First-principles data

We ran DFT (PBEsol) on D88 Zr5Si3 and found that its volume is 18.8 Å³/atom. Experiment gives it a volume of 18.71 Å³/atom (diffraction).
When hcp magnesium [P6_3/mmc] is calculated with r2SCAN-L, the volume is 21.8 Å³/atom. Experiment gives Mg (P63/mmc) a volume of 23.79 Å³/atom (diffraction).
When hcp Co [P63/mmc] is calculated with revTPSS, the spin moment of Co is 1.69 μB. Measurements on it find an ordered moment of 1.71 μB (powder, for Co).
We ran r2SCAN+D3 on MgIn2S4 [Imma] and found that its computed least direct gap is 1.60 eV.
We ran DFT (PBEsol) on cubic BaF2 [Fm-3m] and found that its highest phonon at Γ with LO-TO splitting is 337 cm⁻¹ and its LO phonon at Γ is 337 cm⁻¹. Experimentally, it has a zone-centre LO phonon of 319 cm⁻¹ (fluorite).
We ran r2SCAN+D3 on platinum diselenide [P-3m1] (remark: the same as without the splitting, since it is a metal in r²SCAN+D3) and found that its highest phonon at Γ with LO-TO splitting is 228 cm⁻¹.
We ran revTPSS on VAu2 [Cmcm] and found that its formation energy is -0.05 eV/atom.
When RbBi2 [Fd-3m] is calculated with r2SCAN meta-GGA, the formation energy is -0.36 eV/atom.
We ran r2SCAN+D4 on Ni3P [I-4] and found that its bulk modulus is 225 GPa. Measurements on Ni3P (I-4) find a bulk modulus of 195 GPa (295 K, synchrotron XRD in a diamond anvil cell with neon).
When olivine-type Mg2GeSe4 is calculated with AM05, the formation energy is -0.82 eV/atom.
We ran r2SCAN+rVV10 on Co3Al2Si3O12 [Ia-3d] and found that its isotropic shear modulus is 97.1 GPa, its isotropic Young's modulus is 250 GPa, its isotropic Poisson's ratio is 0.285, its elastic constant C11 is 327 GPa, its elastic constant C12 is 126 GPa and its elastic constant C13 is 126 GPa.
We ran B3LYP on Ba2B10O17 [P-1] (remark: it relaxed far from the starting structure) and found that its computed band gap is 7.65 eV.
When L10 PtHg is calculated with HSE06 hybrid DFT, the Debye temperature is 196 K. Experimentally, PtHg (tetragonal, P4/mmm) has a Debye temperature of 206 K (from recoil-free fraction, in two-phase PtHg/Hg2Pt sample, 199Hg Mössbauer spectroscopy).
We ran B3LYP on CrP4 [C2/c] and found that its volume is 16.6 Å³/atom.
When ErPt2 Laves phase is calculated with PET-OMat (a learned potential that was trained on PBE), at its own relaxed structure and not DFT's, the volume is 18.7 Å³/atom. Measurements on it find a volume of 18.11 Å³/atom (diffraction).
We ran vdW-DF2 on Ni [Fm-3m] and found that its longitudinal speed of sound is 5.50 km/s, its transverse speed of sound is 2.90 km/s and its Debye temperature is 421 K. In experiments on it, the longitudinal speed of sound is 5480 m/s (polycrystal, unmagnetized), the transverse speed of sound is 3.15 km/s and the Debye temperature is 440 K (calorimetric, fit at T near theta/2).
When Heusler Ru2TiSn [Fm-3m] is calculated with r2SCAN meta-GGA, the cohesive energy is 5.76 eV per atom.
We ran RPBE on magnesium aluminate spinel and found that its formation energy is -2.77 eV/atom. Experiment gives it a formation enthalpy of -2299.3 kJ/mol (spinel, 298 K).
When Ti4Ni2O [Fd-3m] is calculated with revPBE, the volume is 13.2 Å³/atom. As measured, it has a volume of 12.98 Å³/atom (diffraction).
We ran BEEF-vdW on CaZn2 [Imma] and found that its bulk modulus is 39 GPa.
We ran r2SCAN+U on NaCrSi2O6 pyroxene and found that its bulk modulus is 133 GPa. In the lab, it shows a bulk modulus of 127.5 GPa (single crystal, single-crystal X-ray P-V data to 9.28 GPa).
We ran r2SCAN meta-GGA on thallium vanadium sulfide [I-43m] and found that its formation energy is -0.74 eV/atom.
When Fe2TiO4 [Imma] is calculated with optB88-vdW, the spin moment of Fe is 3.17 μB. When Fe2TiO4 (phase not stated) is measured, the ordered moment is 4.2 μB (for Fe, 4.2 K).
When chalcopyrite zinc tin arsenide (on the r2SCAN+rVV10 structure) is calculated with r2SCAN+rVV10 with independent particles and r2SCAN+rVV10's gap (remark: at long wavelengths), the refractive index is 3.75 and the birefringence is 0.0322.